crystal & space group & theory & volume [Å³/atom] & lab value \\
\hline
AlTaWO$_7$ & P1, No. 1 & r2SCAN+rVV10 & 10.7 & - \\
Al3C2 & C2/c & r²SCAN & 12.0 & - \\
BaSc2Sn3 & P-1 & r²SCAN & 29.7 & - \\
TiTc$_3$O$_{12}$ & Im-3m, No. 229 & r²SCAN & 13.2 & - \\
CuMoF$_5$ & P-1, No. 2 & r2SCAN+U & 13.3 & - \\
Ge3MoO6 & R-3 & r2SCAN+U & 14.1 & - \\
MgV$_2$Se$_3$ & P6$_3$/mmc, No. 194 & r2SCAN+rVV10 & 18.9 & - \\
α-PbO2-type GeO$_2$ & Pbcn, No. 60 & HSE06 & 9.1 & GeO2 (P42/mnm): volume 9.21 Å³/atom (diffraction) \\
BaCo$_2$GeO$_6$ & R-3c, No. 167 & r2SCAN+U & 13.0 & - \\
Ir2Si3 & Pca21 & r²SCAN & 14.4 & - \\
MgMn$_7$ & Im-3m, No. 229 & r²SCAN & 15.6 & - \\
YCoGaTe$_5$ & P3m1, No. 156 & r2SCAN+rVV10 & 28.6 & - \\
YNi$_2$F$_7$ & I4$_1$22, No. 98 & r2SCAN+U & 10.7 & - \\
Bi2O3 & R3 & r²SCAN & 31.8 & Bi2O3 (P-421c): volume 16.91 Å³/atom (diffraction) \\
Sr$_3$YFeN$_4$ & P2$_1$/m, No. 11 & r²SCAN & 17.8 & - \\
ScCoSn & P4/nmm, No. 129 & r²SCAN & 19.3 & - \\